First-principles data

We ran GW (G0W0 from PBEsol) on CsKPtF₆ (space group F4̄3m) and found that its calculated band-gap energy is 6.87 eV.

We ran PBEsol on TiSnSi₂O₈ (space group P3) (P3 order with 25% unlike pairs) and found that its calculated band-gap energy is 3.42 eV.

We ran HSE06@PBE on Cd₅ZnS₆ (space group R3) and found that its calculated band-gap energy is 2.25 eV.

We ran PBE on cubic LaAlO3 (space group Pm-3m) (-1.6% uniaxial strain along [111]) and found that its calculated band-gap energy is 3.45 eV. Measurements on unstrained LaAlO3 (perovskite) find a band gap of 5.6 eV (d-state bandgap).

We ran HSEsol on HfWO5 (space group I4mm) (on the lattice of TiWO5) and found that its calculated band-gap energy is 3.04 eV.

When KNbSe₂ (space group P6₃/mmc) (-3% biaxial strain in the (0001) plane, other dimensions held) is calculated with HSE06@PBE, the calculated band-gap energy is 1.20 eV.

When LiBr (space group P6₃/mmc) is calculated with GW (G0W0 from PBE), the calculated band-gap energy is 7.02 eV. In the lab, LiBr (rock salt, Fm-3m) shows a band gap of 7.6 eV (mostly low-temperature values).

When K₆MnTe₄ (space group P6₃mc) (spins alternating (0001) planes) is calculated with HSEsol, the calculated band-gap energy is 2.49 eV.

We ran GFN1-xTB (tight binding) on GeSi3C3Sn (space group P3m1) (at 3 GPa) and found that its calculated band-gap energy is 0.00 eV.

We ran HSE06 on a 2D form of Bi₂GaSbTe₆ (on the lattice of Bi2InSbTe6) and found that its calculated band-gap energy is 1.05 eV.

When LiBiO₃ (space group P2₁/c) (on the lattice of LiNbO3) is calculated with LDA, the calculated band-gap energy is 0.69 eV. Measurements on unstrained LiBiO3 (Pccn) find an optical gap of 1.63 eV (diffuse reflectance).

When ordered GeSe₀.₂Te₀.₈ (space group I4/mmm) is calculated with r2SCAN (remark: doubtful: the gap is so narrow that the bands may be crossed or inverted), the calculated band-gap energy is 0.14 eV.

When Mn₅FeSn₂ (space group Amm2) (at 10 GPa) is calculated with PBE, the calculated band-gap energy is 0.00 eV.

When ordered Sn₀.₅Si₀.₅O₂ (space group P6̄m2) is calculated with GW (G0W0 from PBE), the calculated band-gap energy is 5.63 eV.

When MoFe2Al (space group I4/mmm) (-3% biaxial strain in the (001) plane) is calculated with PBE, the calculated band-gap energy is 0.00 eV.

When IrRh (space group Pmmm) is calculated with optB88-vdW, the calculated band-gap energy is 0.00 eV.

We ran PBEsol+SOC on thorianite (ThO₂) and found that its calculated band-gap energy is 4.33 eV. When it is measured, the band gap is 5.4 eV (fluorite (cubic), single crystal, spectroscopic ellipsometry).

When LuScSi₂O₇ (space group C2) (at 8 GPa) is calculated with HSE06 (remark: doubtful: the k-points may have missed a band edge, or a crossing of bands), the calculated band-gap energy is 6.85 eV.

When CoNiGeSi (space group Pmmm) (at 3 GPa) is calculated with LDA, the calculated band-gap energy is 0.00 eV.

We ran HSE06@PBE on ordered In₀.₅Ga₀.₅S₀.₁₂₅Se₀.₈₇₅ (space group P3m1) (at 2 GPa) and found that its calculated band-gap energy is 1.17 eV.

We ran PBE0@PBE on ZrSiO₄ (space group I4̄m2) and found that its calculated band-gap energy is 6.01 eV. As measured, ZrSiO4 (I41/amd) has a band gap of 7.1 eV (estimate from synchrotron-excited luminescence spectra).

When wurtzite SiC (started as wurtzite) is calculated with r2SCAN+rVV10, the calculated band-gap energy is 2.61 eV. Experimentally, it has a band gap of 3.3 eV (2H).

When rock-salt CsF is calculated with HSE06@PBE, the calculated band-gap energy is 7.52 eV. Experiment gives it a band gap of 10.0 eV.

When CdInAlO4 (space group R3m) (+1% uniaxial strain along [0001]) is calculated with PBE, the calculated band-gap energy is 0.88 eV.

When BaB2ZrO6 (space group R-3) (-1% biaxial strain in the (0001) plane) is calculated with HSEsol, the calculated band-gap energy is 6.32 eV.

We ran LDA on Cu₆In₃Al₂GaO₁₂ (space group P3̄1m) and found that its calculated band-gap energy is 0.60 eV.

When PbSrHf₂O₆ (space group P4/mmm) (at 3 GPa) is calculated with HSE06@PBE, the calculated band-gap energy is 4.66 eV.

When rock-salt TlBr (space group Fm3̄m) is calculated with HSE06@PBE, the calculated band-gap energy is 2.50 eV. In experiments on TlBr (cubic, Pm-3m), the band gap is 2.68 eV (298 K).

When ordered In₀.₂Ga₀.₄Al₀.₄As (space group I4̄m2) (+3% biaxial strain in the (001) plane) is calculated with PBE+D3(BJ), the calculated band-gap energy is 0.35 eV.

When wurtzite AlSb (space group P63mc) (-0.5% biaxial strain in the (11-20) plane) is calculated with GW (G0W0 from PBEsol), the calculated band-gap energy is 1.46 eV. In the lab, unstrained AlSb (F-43m) shows a band gap of 1.65 eV (300 K).

We ran r2SCAN on defect chalcopyrite ZnGa2S4 (space group I-4) and found that its calculated band-gap energy is 2.94 eV.

When Na₂CO₃ (space group C2/m) is calculated with PBE0@PBE, the calculated band-gap energy is 6.46 eV.